{"compound": "matlockite-type LaOCl", "system": "(100) surface, 12.4 Å thick layer", "method": "DFT-PBE", "theoretical E_gap [eV]": 4.07}
{"compound": "RuNiSi2", "space_group": "P21", "method": "DFT-PBE", "remark": "doubtful: it includes the strain energy of another functional's geometry", "formation energy from the elements [eV/atom]": -0.57}
{"compound": "ZrNbCN", "space_group": "P4/mmm", "system": "neutral interstitial oxygen, vs. pure elements, 32 atoms/cell", "method": "DFT (r2SCAN)", "formation energy [eV]": 0.66}
{"compound": "1T''-NbTe2", "system": "(010) surface, 7.3 Å thick layer", "method": "DFT (r2SCAN)", "remark": "doubtful: it includes the strain energy of another functional's geometry", "surface energy per unit area [J/m2]": 0.55}
{"compound": "In5AlAsNSb4", "space_group": "Pm", "method": "DFT-PBEsol", "theoretical E_gap [eV]": 0.00}
{"compound": "cubic CaTiO3", "space_group": "Pm-3m", "method": "DFT-PBEsol", "atomic volume [A^3/atom]": 11.4, "experiment": "CaTiO3 (Pnma): volume = 11.17 Å³/atom (diffraction)"}
{"compound": "Sn2GeSiO8", "space_group": "Cmm2", "system": "neutral O vacancy (site 4 of 4), 24-atom cell, from the pure elements", "method": "SevenNet-0 (machine-learned potential)", "formation energy [eV]": 3.82}
{"compound": "ordered W0.75Mo0.25Te2", "space_group": "Pm", "method": "optB86b-vdW", "remark": "doubtful: it includes the strain energy of another functional's geometry", "formation energy from the elements [eV/atom]": -0.11}
{"compound": "PtNiSi2", "space_group": "Pmn2_1", "system": "palladium-for-nickel substitution, (010) biaxial strain ε∥ = -3.6% (ordered-cell indexing), 12.5% Pd", "method": "DFT-PBE", "mean density of states in a window of roughly ±0.4 eV centred on EF [states/eV per atom]": 0.288}
{"compound": "BN", "space_group": "P-6m2", "system": "isolated sheet, 3-layer slab", "method": "GLLB-SC", "harmonic average of the effective mass of holes over crystal directions [m0]": 1.627}
{"compound": "fcc Ti", "system": "(110) surface, 7.2 Å thick layer", "method": "MEAM (force field)", "surface energy per unit area [J/m2]": 2.27, "experiment": "Ti (P63/mmc): mean surface energy = 1.7 J/m²"}
{"compound": "Hf4ZrTiN4", "space_group": "Pm", "method": "DFT-PBE", "mean density of states in a window of roughly ±0.4 eV centred on EF [states/eV per atom]": 0.411, "energy relative to the composition-weighted average of Hf2ZrN2 and Hf2TiN2 in their P2/m forms [meV/atom]": 12.13}
{"compound": "ScTaC2", "space_group": "R-3m", "system": "neutral missing tantalum atom, periodic cell with 28 atoms", "method": "DFT-PBEsol", "average displacement of first-nearest-neighbor atoms away from the defect site [Å]": 0.105, "largest displacement of a host atom [Å]": 0.114}
{"compound": "TiNbN2", "space_group": "I4_1/amd", "system": "neutral antisite niobium on the titanium sublattice, vs. pure elements, 32 atoms/cell", "method": "SevenNet-l3i5 (machine-learned potential)", "formation energy [eV]": 1.79}
{"compound": "NaAlI4", "space_group": "Pnma", "method": "DFT-PBEsol", "theoretical largest spacing between adjacent energy levels near the Fermi level [eV]": 3.388, "theoretical occupied-unoccupied gap [eV]": 3.388}
{"compound": "ordered Al0.75In0.25", "space_group": "I4/mmm", "method": "DFT-PBEsol", "lattice parameter a [Å]": 4.163, "c lattice constant [Å]": 8.581}